Computed values

- amorphous Al2O3 on amorphous InGaZnO4, O atom (bonded to 1 H at 0.98 Å, 1 Al at 1.94 Å and 1 Ga at 1.94 Å; bonded to the added H; 0.9 Å into the amorphous InGaZnO4 from the interface) at a Ga vacancy with added 2 H (charge -1; 2.0 Å into the amorphous InGaZnO4 from the interface) in a stack: PBEsol ΔSCF on HSE06 geometries (remark: atoms' shifts narrowly missed their lab check; one small model of the interface; includes a wider rearrangement of the stack; a lower structure may be missing) O 1s CLS vs. mean BE inside defect-free a-InGaZnO4 0.64 eV, initial-state component of the O 1s binding-energy shift, referenced to the average peak position inside the pristine a-InGaZnO4 -0.50 eV, ΔBE(O 1s), final-state component, w.r.t. avg. BE inside defect-free a-InGaZnO4 1.14 eV
- Cu in Fm-3m, Ga substituting for Cu at an extrinsic stacking fault (ESF) on (111): r2SCAN (remark: not checked against measurements) segregation energy at the site closest to the fault plane (negative = bound) -0.051 eV, segregation energy at the lowest-energy site near the fault (negative = bound) -0.055 eV
- amorphous SiO2 surface with an OH density of 4.1 nm⁻², reaction MeSO3H → O3SMe* + H* (by O-H scission, opening one of the surface's Si-O bonds; MeSO3H = methanesulfonic acid), 1.45 nm² surface unit cell: rev-vdW-DF2//r2SCAN+rVV10 (remark: not checked against measurements; one patch of a glass that a learned potential made; the slab has a lower form) adsorbed-product state energy with respect to the isolated reactants -1.08 eV
- tetragonal (P42/nmc) Hf0.5Zr0.5O2 with Sn on 6.25% of the cation sites and uncompensated vacancies on 3.12% of the O sites, stress-free, one quasi-random Hf15Zr15Sn2O62 cell: PBEsol (remark: not checked against measurements) direction-averaged optical permittivity 5.55
- hydroxylated monoclinic ZrO2(-111) surface (4.5 bridging OH/nm²), surface Zr atom (bonded to 6 O, and to F of the adsorbate; 1.4 Å below the adsorbate-free surface's top heavy atom; one of 2 alike) beside reacted F2 (split into 2 × F (on Zr)), surface concentration Γ = 0.75 nm⁻²: r2SCAN on r2SCAN+rVV10 geometries (remark: other products may be lower) atoms-in-molecules (AIM) charge on Zr in the ground state 2.69 e, Zr Bader charge (core-hole state, incl. hole charge) 2.76 e
- Al_Mo in free-standing monolayer 2H-MoS2: rev-vdW-DF2 (remark: a lower bound, as the guest's own compounds aren't counted; not checked against measurements) E^f(q = 0) at the Mo-rich limit, Al chemical potential set by bulk fcc Al 3.29 eV, E^f(q = 0) at the S-rich limit, Al chemical potential set by bulk fcc Al 0.62 eV
- NbSi2 in P6_222: PBEsol + defect scattering theory (remark: not checked against measurements; this defect holds the excess only below a site fraction of about 4e-16 at 400 °C) dilute-limit residual resistivity increase per at.% of excess Nb, off-stoichiometry accommodated by vacancies on the Si sublattice 145 μΩ cm
- fcc Ir in Fm-3m, Pd on Ir's site: PBEsol (remark: this method missed its lab check) hydrostatic strain-induced shift in formation energy at ΔV/V = -1.5% 11 meV, hydrostatic strain-induced shift in formation energy at ΔV/V = +1.5% -15 meV, strain-induced change in formation energy, (111) biaxial strain of -2% 0 meV, strain-induced change in formation energy, (111) biaxial strain of +2% -50 meV, ΔE^f (σ ∥ [100], ε = -1%) 1 meV, ΔE^f (σ ∥ [100], ε = +1%) -6 meV
- h-BN, point defect C(N), at the measured lattice, charge 0, spin 1/2, about D3h symmetry, nucleus: N with 3 B at 1.44 to 1.45 Å, 2.54 Å from the atom with the most spin, mean of 6 alike: PBEsol on HSE06 geometries isotropic hyperfine parameter A_iso of ¹⁴N 0.06 MHz, dipolar hyperfine coupling T of ¹⁴N (A∥ = A_iso + 2T) 1.36 MHz, quadrupolar coupling constant C_Q for nitrogen-14 -0.57 MHz, net spin within the atom's Voronoi cell 0.027 electrons
- AlMe3 adsorbed on bare α-Al2O3(0001), undissociated, 0.73 molecules/nm²: rev-vdW-DF2//r2SCAN+rVV10 (remark: not checked against measurements; at best metastable, as a reacted form is lower in r2SCAN+rVV10) E_ads (vs. ½ Al2Me6) -3.08 eV
- single Si adatom on bare Si(100), with buckled dimers (p(2×2)): transition-state theory on r2SCAN+rVV10 (remark: this method missed its lab check on barriers; the search for paths was incomplete; a saddle lies slightly off the traced path; probably depends on the cell's size) rate constant k_hop(25 °C) per path, easiest direction 1.1 s⁻¹, rate constant k_hop(100 °C) per path, easiest direction 410 s⁻¹, rate constant k_hop(250 °C) per path, easiest direction 350000 s⁻¹, rate constant k_hop(400 °C) per path, easiest direction 1.4e+07 s⁻¹
- Zr2Ga in I4/mcm, r2SCAN structure: r2SCAN ballistic conductance per unit area across the (001) plane 0.670 ×10¹⁵ S/m², ballistic conductance per unit area across the (100) plane 0.524 ×10¹⁵ S/m², ballistic conductance per unit area across the (110) plane 0.516 ×10¹⁵ S/m², ballistic conductance per unit area across the (101) plane 0.681 ×10¹⁵ S/m², ballistic conductance per unit area across the (111) plane 0.648 ×10¹⁵ S/m²
- polar Pca2₁ HfO2 with cation-site fractions of 6.25% Al and 6.25% V, zero external stress, one Hf28Al2V2O64 SQS supercell, one domain, index 1 for the long axis and 3 for the polar axis, pointing along P relative to fluorite: r2SCAN+rVV10 (remark: not checked against measurements) elastic constant C44 82 GPa, elastic constant C55 42 GPa, elastic constant C66 90 GPa
- Si dangling bond (backed by two Si and one O) with added Cl near the interface of HfO2/SiO2 on Si(001), interface 1 (SiO2 on the upper Si(001) face), 0.6 Å into the Si: HSE06 (remark: one site in one model; the site was built around H, so may be tight; a lower structure may be missing; not checked against measurements) passivation reaction energy referenced to molecular Cl2 (E_F at Si mid-gap, negative = exothermic) -2.51 eV, energy of the passivation reaction consuming HCl and liberating 1/2 H2, for a Fermi level in the middle of the Si gap (negative values exothermic) -1.53 eV
- NiAl (501) in Pm-3m, miscut from aluminum-terminated (100), not reconstructed, second most favorable edge in PBEsol at the middle of the chemical potential range, most undercoordinated atom Al with 6 neighbors, 0.5 Al atoms per period above the bulk-plus-terrace count: r2SCAN+rVV10 on rescaled PBEsol geometries (remark: not checked against measurements) work function Φ 4.2 eV [measured: NiAl (Pm-3m): work function = 4.8 eV (single crystal, (110) face)]
- interstitial H in amorphous In-Ga-Zn-O with an In:Ga:Zn atomic ratio of 4:2:3, realization no. 2 of the 168-atom cell: HISS (remark: a learned potential made the glass; the activation energy is too high, to judge by measurements; the highest saddle's energy is only estimated) macroscopic migration barrier, highest saddle on the easiest long-range path minus deepest-site energy, q = +1 1.55 eV
- gas-phase dissociative ionization e⁻ + MoEtCl → MoCl + C2H5⁺ + 2 e⁻: r2SCAN-D4//ωB97X-D3(BJ) (remark: not checked against measurements) thermochemical threshold at 0 K 10.66 eV
- a-InGaZnO4 (low density, 5.24 g/cc), O atom (bonded to 1 In and 2 Ga; 3.04 Å from the defect) at an O vacancy (charge +2; the missing O was bonded to 1 In and 2 Ga; nearest metals Ga at 1.9 Å, Ga at 2.0 Å, In at 2.6 Å, In at 3.0 Å and Zn at 3.5 Å): r2SCAN (remark: such values missed their lab check; a learned potential made the glass) C_Q (e²qQ/h) of ¹⁷O 6.13 MHz, quadrupole asymmetry parameter η 0.29
- MoO2Br2 adsorbed on Mo(110) with a precoverage of 7.1 CH3 nm⁻², 1.12 nm² surface supercell: optB88-vdW//rev-vdW-DF2 (remark: the same calculation in rev-vdW-DF2 missed its lab check on clean surfaces; it may split as it lands) change in E_ads with respect to the pristine surface (positive = less strongly bound) 2.33 eV
- polar orthorhombic Pca21 phase of HfO2 in which yttrium replaces 6.25% of the cations, filling consecutive cation planes normal to c one at a time, and 1.56% of the oxygen atoms are removed for charge balance, σ = 0, Hf30Y2O63 simulation cell, monodomain, direction 1 = longest axis, direction 3 = +P defined from the fluorite structure: r2SCAN (remark: not checked against measurements) d33 -1.6 pm/V, d31 -3.1 pm/V, d32 -2.0 pm/V, d15 -2.7 pm/V, d24 6.8 pm/V, effective thin-film piezoelectric constant d33,f, clamped in plane, along c -3.14 pm/V
- TiSi in Pnma, Ge on Si's site: RPBE + defect scattering theory (remark: not checked against measurements; only the initial slope, as a whole at.% may add far less) Tr(Δρ_0)/(3c) (c → 0) 0.836 μΩ cm per at.%
- In-Ga-O in the amorphous phase (In:Ga at. ratio 1:1), In atom (neighbours O at 2.08, 2.10, 2.13 and 2.33 Å; nearest metal Ga at 3.05 Å; 1.89 Å from the defect) with the most spin in its sphere at an O vacancy (charge +1; the missing O was bonded to 1 In and 2 Ga; nearest metals Ga at 1.7 Å, In at 1.9 Å, Ga at 2.6 Å, Ga at 3.3 Å and In at 3.4 Å): HSE06 on r2SCAN geometries (remark: not checked against measurements; a learned potential made the glass; this method's Ga and In couplings were 30 to 70% too small in two measured radicals; the isotropic part lacks core polarization; this form is never the stable one in HSE06) isotropic ¹¹⁵In HFCC 2148 MHz, smallest-magnitude principal value of the ¹¹⁵In hyperfine tensor 2054 MHz, principal ¹¹⁵In hyperfine coupling constant of intermediate magnitude 2056 MHz, principal ¹¹⁵In hyperfine coupling constant of greatest magnitude 2334 MHz
- the transition state of the gas-phase silylation MoO2I2 + SiH4 → MoO2(SiH3)I + HI, singlet path: ωB97X-D3(BJ) breaking Mo–I bond length 3.05 angstrom, Mayer bond index of the breaking Mo···I bond 0.47, breaking H–Si bond length 2.10 angstrom, Mayer bond index of the breaking H···Si bond 0.11, length of the forming Mo–Si bond 2.62 angstrom, Mayer bond index for the forming Mo-Si bond 0.80
- C15 ZrMo2 in Fd-3m: r2SCAN (remark: not checked against measurements) ρ₀λ product (constant mean free path approximation) 12.0 ×10⁻¹⁶ Ω m²